Calculated properties

compound & space group & case & functional & remark & calculated band gap Eg [eV] & observed \\
\hline
Al3Ni2Ti & P-3m1 & same cell size and shape as CoNi2Al3 & HSE03 & - & 0.00 & - \\
In3ZnBa2 & Cm & same cell size and shape as Ba2MgIn3 & HSE & - & 0.00 & - \\
Cu3PSe4 & P-43m & +1% biaxial strain in the (001) plane & GGA-PBEsol & - & 0.00 & unstrained Cu3PSe4 (Pmn21): band gap = 1.35 eV (optical band gap) \\
ordered Si0.1Ge0.9 & I-4m2 & - & HSE & - & 0.87 & - \\
BiYNa2Te4 & P2/m & under biaxial strain of -2% in the (100) plane & DSH & - & 2.17 & - \\
Ba3Sr3O2Se4 & C2 & - & HSE & - & 2.65 & - \\
SnCdPAs & I2_12_12_1 & - & HSE12 & - & 0.96 & - \\
cadmium selenide & P3_121 & - & HSE & doubtful & 0.81 & CdSe (P63mc): band gap = 1.74 eV (300 K) \\